Computed values

Compound	Symmetry	System	Theory	Result	measured
La4InSbS9	P41212	-	HSE06+D3	calculated band gap 3.10 eV	optical gap 2.07 eV
L12 TiRh3	-	-	LDA	ΔE_f -0.65 eV per atom	-
natrotantite (Na2Ta4O11)	-	-	SCAN	a-axis length 6.194 Å; lattice parameter c 36.555 Å	a = 6.209, c = 36.609 Å (natrotantite)
alpha-MgH2	P4_2/mnm	-	r2SCAN+rVV10	a-axis length 4.473 Å; lattice parameter c 2.995 Å	a = 4.517, c = 3.021 Å (rutile, 298 K)
Ce15B8N25	R-3c	-	GGA-PBEsol	spin magnetic moment μ_S on the cerium atom 0.00 μB	-
brucite Mg(OH)2	P-3m1	-	r2SCAN+D3	ΔE_f -1.90 eV per atom	formation enthalpy -924.54 kJ/mol (298.15 K)
chalcopyrite CdGeAs2	-	-	GGA-PBEsol	bulk modulus B_0 61 GPa	bulk modulus 69.9 GPa (from the measured elastic constants of Hailing et al. 1982)
CsSmGeSe4	P212121	-	B3LYP	a-axis length 7.008 Å; lattice parameter b 7.292 Å; lattice parameter c 19.137 Å	a = 6.707, b = 7.067, c = 18.334 Å (298 K, diffraction, on the paper's own axes)
monoclinic LaVO4	P2_1/c	-	LAK	a-axis length 6.799 Å; lattice parameter b 7.348 Å; lattice parameter c 8.480 Å; angle β between lattice vectors a and c 125.86 deg	b = 7.281, c = 6.722 Å (monoclinic (monazite type), powder, P21/n setting, XRD reference data, on the paper's own axes)
rhombohedral K3B6O10Br	R3m	at the r²SCAN equilibrium geometry	TASK	calculated band gap 8.34 eV	-
Nd10OSe14	I41/acd	-	HSE06+D3	volume 24.3 Å³/atom	volume 25.10 Å³/atom (293 K, diffraction)
orthorhombic LaScO3	Pnma	-	vdW-DF2	volume 14.2 Å³/atom	volume 13.31 Å³/atom (diffraction)